Computed values

MnRuNiAl (F-43m, cubic), under uniaxial strain of +2.25% in the [001] direction
functional: WC
calculated VBM–CBM gap: 0.00 eV

ordered Mg0.4Cd0.2Zn0.4Se (I-4m2, tetragonal)
functional: HISS
calculated VBM–CBM gap: 3.03 eV

Ca4YScS6 (C2/m, monoclinic), at the lattice parameters of Ca4YScSe6
functional: HSE06
calculated VBM–CBM gap: 0.00 eV

CuAlCOCl4 (P-1, triclinic)
functional: LDA
calculated VBM–CBM gap: 3.62 eV

CdSnZn2Te4 (C2/m), +3% biaxial strain in the (010) plane
functional: HISS
calculated VBM–CBM gap: 0.00 eV

ordered Sn0.5Ge0.5S0.25Se0.75 (R3m, rhombohedral)
functional: TPSSh
calculated VBM–CBM gap: 0.52 eV

Li2ScGaSe4 (I-4)
functional: r2SCAN
calculated VBM–CBM gap: 2.54 eV

zinc-blende BP (F-43m), +2% uniaxial strain along [110], other dimensions held
functional: GFN1-xTB (tight binding)
calculated VBM–CBM gap: 1.98 eV
lab value: unstrained BP (F-43m): band gap 2.1 eV (indirect)

B19 WIr, (001) biaxial strain, ε = +0.8%
functional: LDA
calculated VBM–CBM gap: 0.00 eV

MgTa2O6 (C2/m, monoclinic)
functional: ωB97X
calculated VBM–CBM gap: 11.46 eV
lab value: MgTa2O6 (P42/mnm): optical gap 4.28 eV (at an unstated temperature, from the absorption edge in transmission, on a single crystal)

BaSrCa2P2O (I4mm), +1% uniaxial strain along [001]
functional: HSE06
calculated VBM–CBM gap: 1.50 eV

Co2C (Pnnm, orthorhombic)
functional: HISS
calculated VBM–CBM gap: 0.00 eV

BaCu2Se2 (P-3m1, trigonal)
functional: LDA
calculated VBM–CBM gap: 0.58 eV
lab value: BaCu2Se2 (Pnma): band gap 1.63 eV (diffuse reflectance)

MgLuNO (Pmc21), on the lattice of MgLaNO
functional: HSE06
calculated VBM–CBM gap: 2.56 eV

YScCuAg (F-43m, cubic), at the lattice parameters of YScAuAg
functional: HSE06
calculated VBM–CBM gap: 0.00 eV

Na2PtSe2 (Cmc2_1, orthorhombic), under uniaxial strain of +2.4% in the [010] direction, other dimensions fixed
functional: HSE06
calculated VBM–CBM gap: 1.85 eV